Simulation summary

PtCoW2 [Pmm2, #25], at 2 GPa by r2SCAN -> cell volume per atom 14 Å^3/atom
In4Se3S [R3m, #160], at 2 GPa by HSE06 -> calculated E_g (direct) 0.879 eV
Ga2In4YLu [Pmm2, #25], (001) biaxial strain, ε = +1% by vdW-DF-C09 -> cell volume per atom 22 Å^3/atom
2H-gallium phosphide by LAK -> cell volume per atom 21 Å^3/atom [measured: GaP (F-43m): volume 20.24 Å³/atom (diffraction)]
Ga4As3P [P-43m, #215] by GFN1-xTB (tight binding) -> Vickers hardness H_V from an empirical formula 4.809 GPa, polycrystalline longitudinal elastic wave velocity v_l 4.685 km s⁻¹, polycrystalline transverse sound velocity 2.602 km s⁻¹, Debye temperature derived from elastic moduli 300.9 K
Sn2NF4I [Pmmm, #47] by PBE+D3(BJ) -> cell volume per atom 24 Å^3/atom
Al2MnVB2 [Amm2, #38] by PET-OMat-S (machine-learned potential) -> cell volume per atom 11 Å^3/atom
columbite titanium dioxide by PBEsol -> frequency of the lowest Γ-point optical mode (negative values denote imaginary frequencies) 145.1 1/cm
cobalt orthosilicate [Fd-3m, #227], (001) biaxial strain, ε = -0.5% by PBE -> density ρ 5.165 g/cm3, avg. NN distance r_NN 1.783 Å, shortest bond length from Si to its first coordination sphere 1.661 Å, longest center-to-vertex distance in the Si coordination polyhedron 1.661 Å, out-of-plane strain ε_⊥ for the (001) orientation 0.479 % [measured: unstrained Co2SiO4 (spinel, Fd-3m): density 5.174 g/cm³ (from X-ray cell)]
PdCd3 [Pm-3m] by r2SCAN (remark: doubtful: it includes the strain energy of another functional's geometry) -> E_form -0.2 eV atom⁻¹
SnHfSr2O6 [C2/m, #12] by r2SCAN -> E_form -3.1 eV atom⁻¹
α-GeTe [R3m], +3% biaxial strain in the (0001) plane by WC -> strain-induced change in total energy 14.30 meV atom⁻¹, mean in-plane stress σ_∥ (positive = tensile) 2.648 GPa
CoAg2GeO4 [P-3m1, #164], (10-10) biaxial strain, ε = +2% by PBE+D2 -> density of states within about 0.2 eV of the Fermi energy 0.332 states/eV per atom
tetragonal perovskite barium titanate, (001) plane strained biaxially by +1.5%, remaining dimensions unchanged by PBEsol -> strain-induced change in total energy 7.389 meV atom⁻¹, mean in-plane stress σ_∥ (positive = tensile) 5.899 GPa
VTi2ZrSi4 [Pmmm, #47] by PBEsol -> cell volume per atom 15 Å^3/atom
Ba3SrSn4O12 [Pmm2], +2.4% uniaxial strain along [100], other dimensions held by MACE-MPA-0 (machine-learned potential) -> strain-induced change in total energy 5.944 meV atom⁻¹, tension-positive uniaxial stress 5.358 GPa
Cs2FCl [R-3m, #166], (0001) biaxial strain, ε = +2.4% by PBEsol -> cell volume per atom 33 Å^3/atom
hcp tantalum by PBEsol -> density of states within about 0.2 eV of the Fermi energy 1.254 states/eV per atom, mean Fermi speed 4.791 10⁵ m/s, energy per atom referenced to the P42/mnm structure 283.2 meV atom⁻¹
Al2LiNaO4 [Pc, #7], (100) biaxial strain, ε = -1% by MACE-MPA-0 (machine-learned potential) -> strain-induced change in total energy 1.119 meV atom⁻¹, mean in-plane stress σ_∥ (positive = tensile) -1.582 GPa
Y2GeO5 [C2/c], -1.6% biaxial strain in the (001) plane by PBE -> CBM effective mass 0.48 m_e
Co2Pd [I4/mcm], on the lattice of Co2Cu by PBEsol -> net spin moment 1.3 Bohr magnetons per atom
AlGaIn2Sb4 [Cm, #8] by r2SCAN -> CBM effective mass 0.03 m_e
Zr2CoAuIn [Cmmm] by MACE-MPA-0 (machine-learned potential) (remark: without LO-TO splitting) -> maximum zone-center phonon frequency (no LO-TO splitting) 224 1/cm
calcium zirconate [Cm, #8], (010) biaxial strain, ε = -1.6% by PBE -> calculated E_g (direct) 3.230 eV